[rev-vdW-DF2] ScGeBiTe4 [R3m, rhombohedral]: calculated direct gap Eg,dir = 0.802 eV
[HISS] ScSbO4(001) surface [P21/c, monoclinic], thickness t = 7.9 Å: calculated direct gap Eg,dir = 4.725 eV
[vdW-DF-cx] ordered PtS0.75Se1.25 [Pm, monoclinic], nanosheet, 2 ML: calculated direct gap Eg,dir = 0.915 eV
[PBE0@PBE] hafnium(IV) silicate (HfSiO4) [I41/amd, tetragonal], (110) slab, thickness t = 4.6 Å: calculated direct gap Eg,dir = 6.554 eV
[TPSS] ordered Ga0.2Al0.8P0.8As0.2 [Imm2, orthorhombic]: calculated direct gap Eg,dir = 1.377 eV
[PBEsol] zinc monoxide (ZnO) [Pbca, orthorhombic], (001) slab, thickness t = 8.4 Å: calculated direct gap Eg,dir = 1.296 eV; vs measured: bulk ZnO (P63mc): band gap 3.2 eV (bulk)
[vdW-DF3-opt2] ordered In1.5Al0.5O3(11-20) surface [P-6m2, hexagonal], thickness t = 6.8 Å: calculated direct gap Eg,dir = 1.111 eV
[HSE06] ordered K0.5Li0.5CuBr2(001) surface [I222, orthorhombic], thickness t = 8.3 Å: calculated direct gap Eg,dir = 3.846 eV
[HSE06] digallium tetrabromide (GaBr2), thin film exposing the (001) face, film thickness ~10 Å: calculated direct gap Eg,dir = 4.034 eV
[HSE06] ordered CdSe0.6Te0.4(100) surface [I-4m2, tetragonal], thickness t = 6.6 Å: calculated direct gap Eg,dir = 2.029 eV; vs measured: CdSe0.6Te0.4 (hexagonal, P63mc): band gap 1.55 eV (film, optical absorption)
[HSE06] BaAu2SnS4(010) surface [I222, orthorhombic], thickness t = 3.8 Å: calculated direct gap Eg,dir = 3.217 eV
[HSE06] ordered Rb0.5Li0.5Cl(100) surface [P4/nmm, tetragonal], thickness t = 9.4 Å: calculated direct gap Eg,dir = 6.143 eV
[mTASK] LiAuH2 [R-3m]: calculated direct gap Eg,dir = 1.755 eV
[r2SCAN] Ge2Si10H3, nanosheet, F substituted for the outermost H atoms: calculated direct gap Eg,dir = 1.248 eV
[HLE17] silicon monophosphide (SiP) [R3m, rhombohedral], nanosheet, 2 ML: calculated direct gap Eg,dir = 2.696 eV; vs measured: bulk SiP (Cmc21): band gap 1.71 eV
[HSE12s] MgZrNi2Bi2(110) surface [I-42d, tetragonal], thickness t = 8.7 Å: calculated direct gap Eg,dir = 0.277 eV